Simulation summary

orthorhombic PdPt$_2$Fe [Pmmm, no. 47] was studied in rVV10, where its density of states within about 0.2 eV of the Fermi energy equals 0.981 states/eV per atom, its Fermi velocity averaged over the Fermi surface equals 3.516 10⁵ m/s, its spin polarization around the Fermi energy equals -9.08 %, its VRH shear modulus G equals 67.97 GPa, its Young's modulus (Voigt–Reuss–Hill average) equals 182.7 GPa and its largest local spin magnetic moment μ$_{spin}$ equals 3.138 Bohr magnetons.

Ca3HfGeO7 [I4mm] was studied in r²SCAN, where its electron band mass equals 0.54 m_0.

Within PBEsol, trigonal SnGa$_2$Co$_2$ [P$\bar{3}$m1, no. 164] is found to have a density of states within about 0.2 eV of the Fermi energy of 0.721 states/eV per atom, a VRH shear modulus G of 61.96 GPa, a Young's modulus (Voigt–Reuss–Hill average) of 162.7 GPa, an elastic stiffness constant C$_{11}$ of 231.4 GPa, an elastic stiffness constant C$_{12}$ of 107.8 GPa and an elastic stiffness constant C$_{13}$ of 83.78 GPa.

NpAlGa [P6/mmm] (P6/mmm order with 40% unlike pairs) was studied in PBEsol, where its a equals 4.753 Å, its unit cell dimension c equals 11.02 Å, its ρ equals 10.28 g/cm3 and its mean distance to the closest neighbouring atom equals 2.736 Å.

rhombohedral Al$_5$Ni$_2$Co$_2$Ir [R3m, no. 160] was studied in PET-OMat-S (machine-learned potential), where its V/N equals 12 A^3/atom.

trigonal Ga$_2$Sb$_4$P$_5$As [P3m1, no. 156] (on the lattice of Ga2Al4P5As) was studied in HSE06, where its computed band gap equals 0.0 eV.

orthorhombic CuGe [Immm, no. 71] (on the lattice of CuSi) was studied in r²SCAN, where its mean distance to the closest neighbouring atom equals 2.442 Å and its average distance from the Ge site to its 8 nearest neighbors equals 2.477 Å.

triclinic C$_{10}$H$_{10}$Cl$_2$HgN$_6$O$_2$ [P$\bar{1}$, no. 2] was studied in r2SCAN+D3(BJ)-ATM, where its computed E$_g$^dir equals 2.690 eV.

trigonal Ni$_7$PtGe$_4$ [P$\bar{3}$m1, no. 164] was studied in TASK, where its density of states within about 0.4 eV of the Fermi energy equals 0.497 states/eV per atom.

orthorhombic VMoNb$_2$S$_8$ [Pmm2, no. 25] was studied in HSE06+D3(BJ), where its computed band gap equals 0.0 eV.

Within mBEEF, monoclinic Ti$_5$Ta$_2$ [C2/m, no. 12] is found to have a density of states within about 0.2 eV of the Fermi energy of 1.638 states/eV per atom.

tetragonal CoFeMn$_2$P$_4$ [I$\bar{4}$, no. 82] was studied in SevenNet-0 (machine-learned potential) (remark: doubtful: it relaxed to a cell whose proportions differ from the given one's by over 8%), where its E$_{form}$ equals -0.1 eV per atom.

orthorhombic SnTi$_3$ [Cmcm, no. 63] (at 8 GPa) was studied in OFR2, where its density of states within about 0.2 eV of the Fermi energy equals 0.869 states/eV per atom.

hexagonal tungsten disulfide [P$\bar{6}$m2, no. 187] (at 3 GPa) was studied in rev-vdW-DF2, where its electron band mass equals 0.56 m_0.

Within PBEsol, MnCo2Ni9 [I4/mmm] (I4/mmm order with 56% unlike pairs) is found to have a V/N of 11 A^3/atom.

monoclinic SnGe$_4$Si$_7$ [Cm, no. 8] was studied in PET-OMat-S (machine-learned potential), where its compression modulus equals 72 GPa.

hexagonal AgCuBa$_2$Sb$_2$ [P$\bar{6}$m2, no. 187] (+2% uniaxial strain along [11-20]) was studied in N12, where its V/N equals 30 A^3/atom.

Within LDA, monoclinic CoTi$_2$Sb [P2$_1$/m, no. 11] (on the lattice of Zr2CoSb) is found to have a density of states within about 0.2 eV of the Fermi energy of 0.967 states/eV per atom.

Within PBEsol, orthorhombic NiRh$_2$Cs$_2$S$_4$ [Cmme, no. 67] (-0.8% biaxial strain in the (001) plane) is found to have a V/N of 24 A^3/atom.

Cu2UP2 [P-3m1] ((10-10) biaxial strain, ε_∥ = +2.25%, ε_⊥ = 0) was studied in PBEsol (remark: doubtful), where its density of states within about 0.2 eV of the Fermi energy equals 0.871 states/eV per atom, its largest local spin magnetic moment μ$_{spin}$ equals 1.767 Bohr magnetons and its strain energy equals 15.56 meV per atom. In the lab, unstrained Cu2UP2 (P-3m1) shows an ordered moment of 2 μB (for U).

cubic silicon tetrachloride [I$\bar{4}$3m, no. 217] (at 1 GPa) was studied in TASK, where its onset energy of strong light absorption (abs. coeff. 10/μm) equals 8.277 eV, its optical reflectivity at a wavelength of 589 nm equals 4.707 %, its n(589 nm) equals 1.554, its imaginary refractive index (589 nm) equals 0.000, its n(193 nm) equals 1.719 and its imaginary refractive index (193 nm) equals 0.000.

Within HSE06, Al3GaBP5 [Cm] (-2% uniaxial strain along [001]) is found to have a maximum distance from B to its first-shell neighbors of 2.151 Å and a mean ε$_{trans}$ of 0.628 %.

monoclinic SnLi$_4$SiS$_6$ [Cm, no. 8] was studied in GAM (remark: doubtful), where its electron band mass equals 0.46 m_0.

rhombohedral SnZn$_2$GeS$_6$ [R3, no. 146] was studied in LDA, where its computed band gap equals 0.8 eV.

Within PET-OMAD-S (machine-learned potential), tetragonal GaCu$_8$Ca$_4$GeAs$_6$ [I$\bar{4}$2m, no. 121] is found to have a compression modulus of 81 GPa.

monoclinic C$_{10}$H$_2$I$_2$O$_2$S$_2$ [P2$_1$/c, no. 14] (at 6 GPa) was studied in r2SCAN+D3(BJ) (remark: without LO-TO splitting), where its highest phonon wavenumber at q = 0 (without LO–TO splitting) equals 3237 cm-1.

Within rev-vdW-DF2, hexagonal Ga$_3$Ni$_2$Ti$_3$ [P$\bar{6}$2m, no. 189] (on the lattice of Ti3Ru2Ga3) is found to have a density of states within about 0.2 eV of the Fermi energy of 0.956 states/eV per atom.

triclinic Ga$_3$AgAsPSe$_2$ [P1, no. 1] was studied in HSE06, where its total energy with respect to the Pmm2-ordered phase equals -1.149 meV per atom.

Within BEEF-vdW, tetragonal RhTi$_2$ [I4/mmm, no. 139] is found to have a V/N of 16 A^3/atom.

tetragonal HfHgCuAgS$_4$ [I$\bar{4}$, no. 82] was studied in r²SCAN, where its V/N equals 23 A^3/atom.

Within WC, trigonal Mn$_2$CaSb$_2$ [P$\bar{3}$m1, no. 164] (remark: not the ground state) is found to have a density of states within about 0.2 eV of the Fermi energy of 1.114 states/eV per atom, a spin polarization around the Fermi energy of -44.05 % and a largest local spin magnetic moment μ$_{spin}$ of 4.052 Bohr magnetons. In the lab, it shows an ordered moment of 2.8 μB (trigonal CaAl2Si2-type, for Mn, neutron diffraction).

trigonal Pt$_2$HfSe$_5$Te [P3m1, no. 156] was studied in HSE06, where its computed band gap equals 0.0 eV.